C15 Pt2Tm by revTPSS => lattice constant a 7.549 Å; vs expt.: a = 7.556 Å (diffraction)
A15 V3Si [Pm-3n] by r2SCAN+rVV10 => spin moment per V atom 0.18 μB